[HSE06+D3(BJ)] ZrHf₂Se₂Te₄ (space group P3m1, no. 156): ΔE_f = -1.17 eV per atom
[r²SCAN-L] Nb3In (space group P4/mmm): mean atomic volume = 19.0 A^3/atom; vs observed: Nb3In (Pm-3n): volume = 18.64 Å³/atom (diffraction)